First-principles data

According to HSE, the neutral point defect V<sub>W</sub> in a sheet of WS<sub>2</sub> (36-atom cell) (remark: doubtful) has a calculated widest gap near the Fermi level of 0.798 eV.
At the r²SCAN level, ordered Ge<sub>2.5</sub>Si<sub>0.5</sub>N<sub>4</sub> (space group I-4) shows a calculated widest gap near the Fermi level of 2.383 eV and a calculated gap between filled and empty levels of 2.383 eV.
Measurements on undoped GeBi2Te4 (R-3m) find a band gap of 0.18 eV. At the rev-vdW-DF2 level, I substituting for Te (3-fold site) in GeBi2Te4 (space group R-3m) (1 in 16) shows a calculated widest gap near the Fermi level of 0.577 eV and a calculated gap between filled and empty levels of 0.000 eV.
According to PBE0, the point defect Cu<sub>Mg</sub> (site 2 of 2) in MgTiGeO<sub>5</sub> (space group Amm2) (1 in 6) (remark: doubtful) has a calculated widest gap near the Fermi level of 4.405 eV.
According to HSE06@PBE, the neutral point defect V<sub>O</sub> (next to 1 Si) in Hf<sub>2</sub>GeSiO<sub>8</sub> (space group I-4m2) (36-atom cell) has a calculated widest gap near the Fermi level of 3.829 eV and a calculated gap between filled and empty levels of 3.829 eV.
In experiments on YNbO4 (C2/c), the band gap is 4.1 eV (powder, absorption edge and luminescence excitation). According to TPSS, YNbO<sub>4</sub> (space group P2/c) has a calculated widest gap near the Fermi level of 3.496 eV and a calculated gap between filled and empty levels of 3.496 eV.
According to PBE+D3(BJ), HfSn<sub>2</sub>S<sub>5</sub>Se (space group P3m1) has a calculated widest gap near the Fermi level of 0.635 eV and a calculated gap between filled and empty levels of 0.635 eV.
At the GGA-PBEsol level, the point defect C<sub>Ge</sub> in GeSi<sub>5</sub> (space group P-3m1) (1 in 6) shows a calculated widest gap near the Fermi level of 0.418 eV and a calculated gap between filled and empty levels of 0.418 eV.
Measurements on undoped MgSiAs2 (I-42d) find a band gap of 1.83 eV. At the GGA-PBEsol level, a neutral Mg vacancy in chalcopyrite MgSiAs2 (space group I-42d) (32-atom cell) shows a calculated widest gap near the Fermi level of 1.132 eV and a calculated gap between filled and empty levels of 0.000 eV.
At the r²SCAN level, Sc6Ga2CN7 (space group Cm) (far pair) shows a calculated widest gap near the Fermi level of 0.612 eV and a calculated gap between filled and empty levels of 0.000 eV.
At the HSE level, Ba<sub>2</sub>H<sub>3</sub>NO<sub>6</sub> (space group P-62m) shows a calculated widest gap near the Fermi level of 4.273 eV and a calculated gap between filled and empty levels of 4.273 eV.
As measured, undoped SiZrO4 (I41/amd) has a band gap of 7.1 eV (estimate from synchrotron-excited luminescence spectra). According to PBE0, the point defect Ta<sub>Zr</sub> in SiZrO<sub>4</sub> (space group I-4m2) (under -3.6% of biaxial strain in the (001) plane (on the ordered crystal's own axes), 1 in 5) has a calculated widest gap near the Fermi level of 3.680 eV, a calculated gap between filled and empty levels of 1.598 eV, a net spin moment of the cell of 1 μB and a largest spin moment on one atom of 0.668 μB.